First-principles data

| crystal | symmetry | lab value | functional | calculated smallest valence-to-conduction band gap at the same k-point [eV] |
|---|---|---|---|---|
| AlGa3N4 | P-43m | AlGa3N4 (alloy, P63mc): band gap 3.95 eV (film, 106 nm, 300 K, spectroscopic ellipsometry) | vdW-DF | 2.134 |
| B1 sodium chloride | - | band gap 8.77 eV (direct) | HSE06@PBE | 6.473 |
| zinc-blende titanium carbide | - | - | HSEsol | 1.061 |
| GaAl2N3 | #164 | GaAl2N3 (alloy, P63mc): band gap 4.87 eV (film, optical transmittance and reflectance) | GW (G₀W₀@PBE) | 5.478 |